How well do first-principles methods describe NH4Li2Be2F7 (Pnma)?

Volume: calculated: DFT-r2SCAN 9.12 Å³/atom; r2SCAN+rVV10 8.87 Å³/atom | expt.: 9.55 Å³/atom (diffraction); 9.50 Å³/atom (293 K, diffraction)